Calculated properties

DD-PBE0 run on wurtzite BeO (P63mc) finished: calculated band gap = 11.03 eV; vs experiment: band gap 10.6 eV
PET-MAD-S 1.6 (machine-learned potential) run on Na4GaI3Cl2 (Cm) finished: shear sound speed (polycrystalline) = 1.725 km s⁻¹, θD from the mean sound velocity = 184.9 K
HSE06 run on Na2PdPtP2S8 (Fmmm) finished: electron effective mass m* = 0.55 mₑ
optPBE-vdW run on gallium(III) telluride (I4_1md), +1.5% biaxial strain in the (001) plane, other dimensions held finished: strain energy Es = 2.721 meV per atom, average in-plane stress (tensile positive) = 0.795 GPa
PBEsol run on CsCu2F3 (Immm) finished: formation enthalpy = -1.41 eV/atom
HSE06 run on boron arsenate (F-43m) finished: calculated band gap = 6.09 eV
r2SCAN run on LiSn2I5 (C2) finished: average volume per atom = 40.1 Å^3/atom
HSE06 run on Be4CdS5 (I-4m2) finished: calculated Eg (direct) = 3.856 eV
PBEsol run on NbMoCo6 (P4/mmm) (remark: without LO-TO splitting) finished: maximum zone-center phonon frequency (no LO-TO splitting) = 251 1/cm
PBEsol run on Cu2InGaO4 (P2/m) finished: Hill-averaged shear modulus GH = 47.68 GPa, polycrystalline Young's modulus (Hill) = 129.2 GPa, Hill-averaged Poisson ratio = 0.355, longitudinal sound speed in the polycrystalline material = 5.771 km s⁻¹, shear sound speed (polycrystalline) = 2.735 km s⁻¹
PET-MAD-S 1.6 (machine-learned potential) run on V5Mo (P4/mmm) (remark: without LO-TO splitting) finished: maximum zone-center phonon frequency (no LO-TO splitting) = 260 1/cm
PBEsol run on Pd3Cu (Pmmm) finished: Hill-averaged Poisson ratio = 0.376, longitudinal sound speed in the polycrystalline material = 4.805 km s⁻¹, shear sound speed (polycrystalline) = 2.145 km s⁻¹, θD from the mean sound velocity = 300.0 K
PBE0-1/3 run on Al4HfTiO10 (Amm2) finished: calculated band gap = 6.67 eV
PET-OMAD-S (machine-learned potential) run on C3Si5Ge8 (R3m) finished: lowest optical phonon frequency at Γ (imaginary shown as negative) = 40.71 1/cm
optB88-vdW run on Al2Se5 (C2/m) finished: average volume per atom = 25.4 Å^3/atom
BLYP+SOC run on MgCd3Se2Te2 (P3m1), at 8 GPa finished: calculated band gap = 0.52 eV
MACE-MPA-0 (machine-learned potential) run on Ti2TaAl3 (P2/m) finished: formation enthalpy = -0.36 eV/atom
PBEsol run on InGa4As4Bi (Imm2) finished: average volume per atom = 25.4 Å^3/atom
r2SCAN run on cobalt disilicide (I4/mcm), at 3 GPa finished: density of states within about 0.2 eV of the Fermi energy = 0.314 states/eV per atom
PET-OMat-S (machine-learned potential) run on RhCu3 (Pmmm) finished: formation enthalpy = 0.05 eV/atom
r2SCAN run on PbTi4O9 (C2) finished: directional harmonic mean hole mass ⟨1/mh*⟩⁻¹ = 2.857 mₑ
PBEsol run on LaPd2Au2Ag (Imm2) finished: calculated band gap = 0.00 eV
PET-MAD-S 1.6 (machine-learned potential) run on TiZn (P4/nmm), on the lattice of TiAg finished: lowest optical phonon frequency at Γ (imaginary shown as negative) = 99.25 1/cm
PBEsol run on cesium nitrate (R3m) finished: formation enthalpy = -1.14 eV/atom; vs experiment: CsNO3 (II, P31): formation enthalpy -494.2 kJ/mol, or -1.024 eV/atom (298 K)
LDA run on RbTaOBr4 (C2) finished: average volume per atom = 25.8 Å^3/atom
r2SCAN run on CsNaHgTe2 (I-4m2) finished: electron effective mass m* = 0.14 mₑ
vdW-DF3-opt1 run on In5NP4 (R3m), -3% uniaxial strain along [0001] finished: calculated band gap = 0.00 eV
PET-OMat-S (machine-learned potential) run on Zn2Ga2Sn (P-3m1) finished: lowest optical phonon frequency at Γ (imaginary shown as negative) = 65.30 1/cm
r2SCAN run on HfPdSi (P-62m) finished: bulk elastic modulus = 180 GPa
r2SCAN run on B2 ruthenium aluminide, -3.6% uniaxial strain along [001], other dimensions held finished: calculated band gap = 0.00 eV; vs experiment: unstrained RuAl (Pm-3m): band gap 0 eV (metallic, no gap)
PBEsol run on Ba2Zn3 (Immm) finished: calculated band gap = 0.00 eV
r²SCAN+SOC run on Ag2LiSbTe4 (I-42m) finished: formation enthalpy = -0.24 eV/atom